First-principles data

Formula; Symmetry; Case; Functional; Bulk modulus [GPa]; experiment
zircon-type cerium(IV) silicate; -; -; r2SCAN+U; 169; bulk modulus = 171 GPa (zircon, powder, 300 K, high-pressure synchrotron XRD)
hexagonal SrCdGe; P63/mmc; non-spin-polarized; r²SCAN; 44; -
NbNiB2; Pnma; -; r²SCAN; 278; -
cubic MgRuCuGa; F-43m; -; r²SCAN; 143; -
orthorhombic ScRuZn; Cmcm; -; r²SCAN; 140; -
tetragonal EuCo2Ni2B4; P-4; -; GGA-PBE; 191; -
orthorhombic NaPd2AlO6; Cmcm; -; r2SCAN+rVV10; 72; -
rhombohedral Ta3Nb2ReRu4; R-3m; -; GGA-PBE; 244; -
cubic CuAu3; Pm-3m; -; r²SCAN; 154; -
GeSi7; I-42m; -; GGA-PBE; 85; -
La2ThI2Br5; I4/mmm; -; r2SCAN+U; 42; -
orthorhombic ZrPtSb; Pnma; -; r²SCAN; 145; -
tetragonal Ba2LuWO6; I4/mmm; -; r2SCAN+U; 156; -
ScCo2; Fd-3m; no spin; r²SCAN; 177; -
claudetite (arsenic(III) oxide); -; -; r2SCAN+rVV10; 22; bulk modulus = 21 GPa (synchrotron powder diffraction in helium to 30 GPa)
Ru2NbIn; Fm-3m; -; r²SCAN; 230; -
rhombohedral La2Pt; R-3m; -; r²SCAN; 24; -
tetragonal YAg2; I4/mmm; -; r²SCAN; 83; -
trigonal Th2NH3; P-3m1; -; r²SCAN; 140; -
cubic VMnCo2; Fm-3m; -; r²SCAN; 189; -
RbBe4Sb3; R-3m; -; r²SCAN; 44; -
BaO; R3m; -; r²SCAN; 74; BaO (Fm-3m): bulk modulus = 70.7 GPa (298 K, adiabatic)
monoclinic AgHgAuS2; P21; non-spin-polarized; r²SCAN; 58; -
tetragonal CaGd2SnC; P4/mmm; -; r²SCAN; 71; -